DFT results

Q: What does hybrid DFT (HSE06) give for a LiBaBi(100) slab [P4/nmm, No. 129] (12.4 Å film)?
A: The theoretical smallest valence-to-conduction band gap at the same k-point is 1.226 eV.

Q: What does hybrid DFT (HSE06) give for the (100) surface of CsH2I [Pmmn] (10.8 Å film)?
A: The theoretical smallest valence-to-conduction band gap at the same k-point is 4.936 eV.

Q: What does HSE03 give for an In5PAs4(010) slab [Imm2, No. 44] (10.7 Å film)?
A: The theoretical smallest valence-to-conduction band gap at the same k-point is 1.252 eV.

Task: estimate the hybrid DFT (HSE06) result for an Al5NAs4(010) slab [Cm, No. 8] (5.8 Å film).
Answer: theoretical smallest valence-to-conduction band gap at the same k-point 1.197 eV

Task: estimate the HISS result for YGaF6 [Fm-3m, No. 225].
Answer: theoretical smallest valence-to-conduction band gap at the same k-point 10.20 eV

Q: What does DFT (r2SCAN) give for the (001) surface of Ba3Si2As4 [C2/c] (6.5 Å film)?
A: The theoretical smallest valence-to-conduction band gap at the same k-point is 1.089 eV.

Task: estimate the HSE03 result for TaPtAl [F-43m].
Answer: theoretical smallest valence-to-conduction band gap at the same k-point 1.050 eV

Task: estimate the DFT (PBEsol) result for an Y2LuScO6(11-20) slab [P-6m2, No. 187] (7.2 Å film).
Answer: theoretical smallest valence-to-conduction band gap at the same k-point 2.857 eV

Task: estimate the HISS+SOC result for SrCoO6At [P312].
Answer: theoretical smallest valence-to-conduction band gap at the same k-point 3.944 eV

Task: estimate the hybrid DFT (HSE06) result for Tl4ZrTe4 [C2/m, No. 12].
Answer: theoretical smallest valence-to-conduction band gap at the same k-point 0.895 eV

Task: estimate the HSE06+D3 result for a two-dimensional structure of Mo2SSeTe2 [Cm, No. 8] (1 layer).
Answer: theoretical smallest valence-to-conduction band gap at the same k-point 1.848 eV

Task: estimate the DFT (PBEsol) result for Sr2HfSnO6 [I4/m, No. 87].
Answer: theoretical smallest valence-to-conduction band gap at the same k-point 4.153 eV

Task: estimate the DFT (PBEsol) result for the (010) surface of Ga4N2PAs [Cm] (8.8 Å film).
Answer: theoretical smallest valence-to-conduction band gap at the same k-point 0.398 eV

Task: estimate the hybrid DFT (HSE06) result for a half-Heusler VRuSb(110) slab [F-43m, No. 216] (12.7 Å film).
Answer: theoretical smallest valence-to-conduction band gap at the same k-point 0.826 eV

Q: What does hybrid DFT (HSE06) give for a Ge2SeTe(010) slab [Cm, No. 8] (8.1 Å film)?
A: The theoretical smallest valence-to-conduction band gap at the same k-point is 1.369 eV.

Q: What does hybrid DFT (HSE06) give for CaMg2PBi [P3m1]?
A: The theoretical smallest valence-to-conduction band gap at the same k-point is 1.203 eV and the hole conductivity effective mass (directional harmonic mean) is 0.225 mₑ.

Q: What does hybrid DFT (HSE06) give for a LiLuSTe(11-20) slab [P3m1, No. 156] (6.1 Å film)?
A: The theoretical smallest valence-to-conduction band gap at the same k-point is 2.671 eV.

Q: What does HISS+SOC give for a two-dimensional structure of Sb2AsS2 [C2/m, No. 12] (2 layers)?
A: The theoretical smallest valence-to-conduction band gap at the same k-point is 1.529 eV.

Task: estimate the DFT-LDA result for a (110)-oriented slab of CaCuBi (about 9 Å thick, with Sr for the outermost Ca) (remark: doubtful: the gap is so narrow that the bands may be crossed or inverted).
Answer: theoretical smallest valence-to-conduction band gap at the same k-point 0.036 eV

Q: What does GW (G0W0@r2SCAN) give for a Ca2B2SiO7(100) slab [P-421m, No. 113] (7.1 Å film) (remark: doubtful)?
A: The theoretical smallest valence-to-conduction band gap at the same k-point is 7.302 eV.

Q: What does HISS give for the (110) surface of RbScO2 [I-42d] (8.4 Å film)?
A: The theoretical smallest valence-to-conduction band gap at the same k-point is 4.524 eV.

Task: estimate the hybrid DFT (HSE06) result for a CaHgBr2(11-20) slab [R-3m, No. 166] (6.2 Å film).
Answer: theoretical smallest valence-to-conduction band gap at the same k-point 3.636 eV

Task: estimate the HISS result for an InGa2Al2Sb5(010) slab [Cm, No. 8] (4.4 Å film).
Answer: theoretical smallest valence-to-conduction band gap at the same k-point 2.143 eV

Task: estimate the hybrid DFT (HSE06) result for a Cd2SnO4(110) slab [Pbam, No. 55] (9.7 Å film).
Answer: theoretical smallest valence-to-conduction band gap at the same k-point 1.410 eV

Task: estimate the DFT-LDA result for the (110) surface of LaNbO4 [Cmc21] (7.6 Å film).
Answer: theoretical smallest valence-to-conduction band gap at the same k-point 3.498 eV
Experimentally, LaNbO4 (C2/c) has an optical gap of 4.35 eV (from a fit that allows for excitons, at an unstated temperature, by diffuse reflectance, on a powder).

Q: What does hybrid DFT (HSE06) give for a Na2AgAuTe2(11-20) slab [P-6m2, No. 187] (4.7 Å film)?
A: The theoretical smallest valence-to-conduction band gap at the same k-point is 2.310 eV.

Task: estimate the HISS+SOC result for a MgCdS2(110) slab [Pmc21, No. 26] (14.1 Å film).
Answer: theoretical smallest valence-to-conduction band gap at the same k-point 3.696 eV

Task: estimate the hybrid DFT (HSE06) result for Na2TlAs [P21/m, No. 11].
Answer: theoretical smallest valence-to-conduction band gap at the same k-point 0.655 eV

Task: estimate the DFT (r2SCAN) result for Cs2HgF4 [I4/mmm, No. 139].
Answer: theoretical smallest valence-to-conduction band gap at the same k-point 3.903 eV

Task: estimate the GW (G0W0@r2SCAN) result for NaAgC2 [P4/mmm, No. 123].
Answer: theoretical smallest valence-to-conduction band gap at the same k-point 3.278 eV

Q: What does HSE06+D3(BJ) give for a two-dimensional structure of UB2O6 [C2/c, No. 15] (2 layers)?
A: The theoretical smallest valence-to-conduction band gap at the same k-point is 4.867 eV and the hole conductivity effective mass (directional harmonic mean) is 5.761 mₑ.

Q: What does DFT-LDA give for the (110) surface of Cs2KIrH6 [Fm-3m] (9.3 Å film)?
A: The theoretical smallest valence-to-conduction band gap at the same k-point is 1.613 eV.